Simulation summary

Compound	Space group	System	Method	Remark	Formation energy per atom [eV atom⁻¹]	experiment
chalcopyrite copper gallium diselenide	-	-	SevenNet-l3i5 (machine-learned potential)	-	-0.5	formation enthalpy = -316.6 kJ/mol, or -0.8203 eV/atom
ThPd2H2	P6/mmm	-	r²SCAN+SOC	doubtful: it includes the strain energy of another functional's geometry	-0.6	-
alpha-silicon nitride	-	-	PBE+D3	doubtful: it includes the strain energy of another functional's geometry	-1.2	formation enthalpy = -828.9 kJ/mol (α)
E-phase TiNiSi	-	-	PET-OMat-S (machine-learned potential)	-	-0.8	-
CdZn5Te2SSe3	Cm	-	LDA	-	-0.6	-
WSSe	R3m	sheet, 1 layer	PBEsol	doubtful: it includes the strain energy of another functional's geometry	-0.7	-
MnSO4	Cmcm	-	PBEsol	doubtful: it includes the strain energy of another functional's geometry	-1.4	formation enthalpy = -1064 kJ/mol (298 K)
rhombohedral Sb2SSeTe	R3m	isolated sheet, number of layers: 1	PET-MAD-S 1.6+D3(BJ) (machine-learned potential)	-	-0.1	-
rhombohedral Sn2Sb2Te5	R3m	-	r²SCAN+rVV10	-	-0.2	-
Ta3NbC4	P4/mmm	-	PET-MAD-S 1.6 (machine-learned potential)	-	-0.7	-
cubic La3YN4	Pm-3m	-	optB88-vdW	doubtful: it includes the strain energy of another functional's geometry	-1.6	-
monoclinic Nb2TiVO8	Cm	-	r²SCAN	doubtful: it includes the strain energy of another functional's geometry	-2.9	-
Rb2CO3	P63/mcm	-	PBE	-	-1.7	Rb2CO3 (P21/c): formation enthalpy = -269.6 kcal/mol (298 K)
HfZrSi2	P21/m	-	PET-MAD-S 1.6 (machine-learned potential)	-	-0.9	-
monoclinic Sc5AlN6	C2/m	-	r²SCAN	-	-2.0	-
cubic ordered Sr0.5Ca0.5Cd	Fm-3m	-	PBE	-	-0.3	-
cubic cesium chloride	Pm-3m	-	PBE	doubtful: it includes the strain energy of another functional's geometry	-1.9	formation enthalpy = -443.1 kJ/mol (298.15 K, evaluated thermochemical data)
tetragonal Ba4Hf2Zr2S11O	I4/mmm	-	LDA	doubtful: it includes the strain energy of another functional's geometry	-2.2	-
monoclinic Pt2Ni3Cu	P2/m	-	PBEsol	doubtful: it includes the strain energy of another functional's geometry	0.0	-
monoclinic Al2GeSiO7	Cm	-	r²SCAN	doubtful: it includes the strain energy of another functional's geometry	-2.8	-
orthorhombic ZrPtSi2	Pmc2_1	-	PBEsol	-	-0.7	-
cubic NiIr3	Pm-3m	-	SevenNet-l3i5 (machine-learned potential)	-	0.0	-
tetragonal La3Te2S	I4/mmm	-	r²SCAN+D3(BJ)-ATM	-	-2.0	-
trigonal LaAl2Pb2	P-3m1	-	SevenNet-0 (machine-learned potential)	-	-0.2	-
monoclinic HfNbS4	P2/m	isolated sheet, number of layers: 1	PET-OMAD-S (machine-learned potential)	doubtful: it includes the strain energy of another functional's geometry	-1.3	-
hexagonal Ta2NbN3	P-62c	-	PBE	-	-1.2	-
monoclinic HfTi2	C2/m	-	BLYP	doubtful: it includes the strain energy of another functional's geometry	0.1	-
cubic MnGa	P2_13	-	PBEsol	-	0.0	-
ZrCuSiAs	P4/nmm	-	PBEsol	-	-0.7	-
monoclinic ZrSSe	Cm	isolated sheet, number of layers: 1	rVV10	-	-1.4	-
monoclinic HfZrS2Te2	Pm	isolated sheet, number of layers: 1	LDA	doubtful: it includes the strain energy of another functional's geometry	-1.2	-
hexagonal TaNb4VN6	P-6	-	MACE-MPA-0 (machine-learned potential)	-	-0.9	-